Q: What does HSE06+D3(BJ) give for HfW2S8 in P-3m1 (remark: doubtful: it includes the strain energy of another functional's geometry)?
A: The energy of formation is -0.5 eV/atom.

Task: estimate the r2SCAN result for TiMo2Co in No. 44 (spins up-down-up-down).
Answer: net moment 0.0 μB/atom

Task: estimate the r2SCAN result for In2Se5 in No. 9 (remark: doubtful: it includes the strain energy of another functional's geometry).
Answer: energy of formation -0.5 eV/atom

Task: estimate the OFR2 result for Ru (+0.75% uniaxial strain along [11-20]).
Answer: density of states within about 0.2 eV of the Fermi level 0.806 states/eV per atom, mean Fermi velocity 6.478 10⁵ m/s, energy relative to the unstrained cell 1.101 meV/atom and uniaxial stress, positive in tension 3.854 GPa

Task: estimate the HSE06+D3(BJ) result for CN6O in No. 62.
Answer: calculated band gap 4.9 eV

Task: estimate the r2SCAN result for NaSr2Fe2N3 in C2/c (-1.5% uniaxial strain along [100]).
Answer: longest distance from Fe to its first shell of neighbours 1.932 Å and mean transverse strain 0.482 %

Task: estimate the r2SCAN result for Si.
Answer: volume 20 Å³/atom
In the lab, it shows a volume of 20.02 Å³/atom (diffraction).

Task: estimate the r²SCAN-L result for PdSe2 in Fd-3m.
Answer: calculated smallest direct gap 0.588 eV

Task: estimate the r2SCAN result for HfTa3Nb4 in No. 141.
Answer: energy of formation 0.0 eV/atom

Task: estimate the r2SCAN result for InPbIO6 in No. 149.
Answer: volume 15 Å³/atom

Q: What does OFR2 give for BaZrSn2O6 in No. 99?
A: The volume is 14 Å³/atom.

Q: What does HSE06 give for RaPtCl6 in No. 166 (-0.75% biaxial strain in the (0001) plane)?
A: The lattice constant a is 9.626 Å, the lattice constant c is 8.179 Å, the density is 4.811 g/cm³, the mean distance to the nearest neighbour is 2.440 Å, the shortest distance from Pt to its first shell of neighbours is 2.318 Å and the longest distance from Pt to its first shell of neighbours is 2.318 Å.

Task: estimate the vdW-DF2 result for GaAl5N5Sb in P3m1 (+2.25% biaxial strain in the (0001) plane).
Answer: density of states within about 0.4 eV of the Fermi level 0.098 states/eV per atom

Q: What does r2SCAN give for VMoP2 in P63/mmc (on the lattice of MnMoP2)?
A: The elastic constant C33 is 442.8 GPa, the elastic constant C44 is 213.0 GPa, the Poisson's ratio (Hill average) is 0.236, the longitudinal speed of sound in a polycrystal is 7.817 km/s, the transverse speed of sound in a polycrystal is 4.595 km/s and the elastic Debye temperature is 631.8 K.

Q: What does EAM (force field) give for NiAgCu5 in No. 160?
A: The bulk modulus is 121 GPa.

Task: estimate the PBEsol result for orthorhombic CaZrO3.
Answer: volume 13 Å³/atom
Experimentally, it has a volume of 12.87 Å³/atom (diffraction).